Calculated properties

Crystal  Symmetry  Case  experiment  Theory  Remark  Result
Rb₃NbO₈  I4̄2m, No. 121  neutral vacant O site (Va_O) (5-fold site), cell size N_atoms = 24  -  HSE06@PBE  -  theoretical widest gap near the Fermi level 5.008 eV; theoretical gap between filled and empty levels 5.008 eV
ordered MoS₀.₅SeTe₀.₅  P3m1, No. 156  neutral antisite Te on the Se sublattice (Te_Se) (site 1 of 2), cell size N_atoms = 24  -  PBE0  -  theoretical widest gap near the Fermi level 1.637 eV; theoretical gap between filled and empty levels 1.637 eV
GeSi5N8  Pm  neutral N vacancy (site 5 of 8), 28-atom cell  -  DFT-PBEsol  -  theoretical widest gap near the Fermi level 1.469 eV; theoretical gap between filled and empty levels 0.000 eV
Hg₂ZnTe₃  C2, No. 5  neutral O in an interstitial position (Oᵢ), cell size N_atoms = 24  -  r2SCAN+rVV10  -  theoretical widest gap near the Fermi level 0.790 eV; theoretical gap between filled and empty levels 0.790 eV
InGa₂N₃  P3m1, No. 156  P atom occupying a N lattice site (P_N) (site 2 of 6), site fraction 1/18  -  HSE06@PBE  -  theoretical widest gap near the Fermi level 1.311 eV; theoretical gap between filled and empty levels 1.311 eV
ordered In₀.₅Ga₀.₅S₀.₂₅Se₀.₇₅  P3m1, No. 156  neutral antisite Se on the S sublattice (Se_S), +1% biaxial strain in the (0001) plane of the ordered structure, 32-atom supercell  -  PBE+D3(BJ)  -  theoretical widest gap near the Fermi level 0.252 eV; theoretical gap between filled and empty levels 0.252 eV
ordered MgSn₀.₂₅Ge₀.₂₅Si₀.₅N₂  P1, No. 1  -  -  optB88-vdW  -  theoretical widest gap near the Fermi level 2.794 eV; theoretical gap between filled and empty levels 2.794 eV
C (carbon)  -  substitutional F impurity (F_C) in a sheet, in-plane εxx = εyy = +3.2%, 1/32 substitution  -  HSE03  doubtful  theoretical widest gap near the Fermi level 0.759 eV
TiSiO4  C2/m  -  -  DFT-PBEsol  -  theoretical widest gap near the Fermi level 2.579 eV; theoretical gap between filled and empty levels 2.579 eV
WPCl  -  neutral antisite W on the P sublattice (W_P) in a sheet, cell size N_atoms = 36  -  DFT (LDA)  doubtful  theoretical widest gap near the Fermi level 0.493 eV
ordered In₀.₇₅Ga₀.₂₅P  P4̄3m, No. 215  Si atom occupying a P lattice site (Si_P), site fraction 1/16  In0.75Ga0.25P (P63mc): band gap 1.6 eV (nanostructure, 10 K, photoluminescence assigned to band-to-band emission)  DFT-PBEsol  -  theoretical widest gap near the Fermi level 0.659 eV; theoretical gap between filled and empty levels 0.000 eV
ordered Ge₀.₇₅Si₀.₂₅O₂  C2/m, No. 12  Al atom occupying a Ge lattice site (Al_Ge) (site 1 of 2), site fraction 1/9  -  rev-vdW-DF2  -  theoretical widest gap near the Fermi level 2.495 eV; theoretical gap between filled and empty levels 0.000 eV
MgO₂ (magnesium peroxide)  Pa3̄, No. 205  neutral Li in an interstitial position (Liᵢ), cell size N_atoms = 24  MgO2 (Pa-3): optical gap 4.41 eV (nanostructure, UV-Vis absorption)  DFT (LDA)  -  theoretical widest gap near the Fermi level 2.200 eV; theoretical gap between filled and empty levels 0.000 eV
Be₂Zn₃Se₂Te₃  Cm, No. 8  neutral antisite Te on the Se sublattice (Te_Se) (next to 4 Be), cell size N_atoms = 30  -  DFT-PBE  -  theoretical widest gap near the Fermi level 0.921 eV; theoretical gap between filled and empty levels 0.921 eV
Al4SbAs3  P-42m  under +1.5% of biaxial strain in the (001) plane  -  DFT-HSE06  -  theoretical widest gap near the Fermi level 1.299 eV; theoretical gap between filled and empty levels 1.299 eV
thortveitite (scandium disilicate)  -  -  -  mBJ  -  theoretical widest gap near the Fermi level 5.798 eV; theoretical gap between filled and empty levels 5.798 eV
wurtzite gallium nitride  P6₃mc, No. 186  neutral vacant Ga site (Va_Ga), cell size N_atoms = 36  undoped GaN (P63mc): band gap 3.39 eV (bulk)  HSE06@PBE  -  theoretical widest gap near the Fermi level 1.077 eV; theoretical gap between filled and empty levels 0.468 eV; largest spin moment on one atom 0.239 μB
CsI₃ (cesium triiodide)  Pnma, No. 62  -  band gap 1.79 eV (single crystal)  HSE06@PBE  -  theoretical widest gap near the Fermi level 2.675 eV; theoretical gap between filled and empty levels 2.675 eV
YSc₂AlN₄  C2/m, No. 12  Zr atom occupying a Sc lattice site (Zr_Sc), with 12.5% zirconium, at +1% equibiaxial strain parallel to the (100) plane ({0001} in the hexagonal setting)  -  DFT-r2SCAN  -  theoretical widest gap near the Fermi level 0.830 eV; theoretical gap between filled and empty levels 0.000 eV
WSeTe  -  sheet  -  PBE0@PBE  -  theoretical widest gap near the Fermi level 2.659 eV; theoretical gap between filled and empty levels 2.659 eV
BiSb3Te6  -  Ti substituting for Sb (site 1 of 3) in a sheet, 1 in 6  -  DFT-PBEsol  -  theoretical widest gap near the Fermi level 0.615 eV; theoretical gap between filled and empty levels 0.000 eV
ordered Ga₀.₇₅Al₀.₂₅N  P3m1, No. 156  Cd atom occupying an Al lattice site (Cd_Al), +3% biaxial strain in the (0001) plane, 1/4 doping  Ga0.75Al0.25N (alloy, P63mc): band gap 3.95 eV (film, 106 nm, 300 K, spectroscopic ellipsometry)  DFT (LDA)  -  theoretical widest gap near the Fermi level 1.760 eV; theoretical gap between filled and empty levels 0.000 eV
cubic perovskite strontium titanate  -  -  band gap 3.2 eV (cubic perovskite)  DFT-PBEsol  -  theoretical widest gap near the Fermi level 1.852 eV; theoretical gap between filled and empty levels 1.852 eV
CdS (cadmium sulfide)  P6₃mc, No. 186  -  CdS (wurtzite, zincblende): band gap 2.42 eV (300 K, direct)  HSE06@PBE  -  theoretical widest gap near the Fermi level 1.929 eV; theoretical gap between filled and empty levels 1.929 eV
Ta₂O₅ (tantalum pentoxide)  Pmmn, No. 59  -  Ta2O5 (phase not stated): band gap 4.0 eV  HSEsol  -  theoretical widest gap near the Fermi level 3.541 eV; theoretical gap between filled and empty levels 3.541 eV
InAlN2  I-42d  -  Al0.5In0.5N (alloy, wurtzite, P63mc): optical gap 2.56 eV (film, sputtered on sapphire, degenerate n-type 10^20-10^21 cm-3, Burstein-Moss shifted)  PW91  -  theoretical widest gap near the Fermi level 1.405 eV; theoretical gap between filled and empty levels 1.405 eV
ordered Sn₁.₅Ge₁.₅N₄  P6̄, No. 174  -  -  HSE06@PBE  -  theoretical widest gap near the Fermi level 1.982 eV; theoretical gap between filled and empty levels 1.982 eV
TiSi₅C₆  P3m1, No. 156  neutral vacant Si site (Va_Si) (site 2 of 5), cell size N_atoms = 48  -  HSEsol  -  theoretical widest gap near the Fermi level 0.892 eV; theoretical gap between filled and empty levels 0.892 eV
ordered Sn₁.₅Si₁.₅N₄  Pm, No. 6  -  -  optB86b-vdW  -  theoretical widest gap near the Fermi level 1.492 eV; theoretical gap between filled and empty levels 1.492 eV
ordered Sn₀.₅GeSi₁.₅N₄  Pm, No. 6  -  -  PBE0@PBE  -  theoretical widest gap near the Fermi level 4.728 eV; theoretical gap between filled and empty levels 4.728 eV
GeSb₂Te₄ (GST124)  -  Mg atom occupying a Sb lattice site (Mg_Sb) (site 1 of 2) in a sheet, site fraction 1/8  -  DFT-r2SCAN  -  theoretical widest gap near the Fermi level 0.729 eV; theoretical gap between filled and empty levels 0.000 eV
Li₃NbS₄  P4̄3m, No. 215  Ga atom occupying a Li lattice site (Ga_Li), 8.33% Ga-doped  -  DFT-PBEsol  -  theoretical widest gap near the Fermi level 1.547 eV; theoretical gap between filled and empty levels 1.547 eV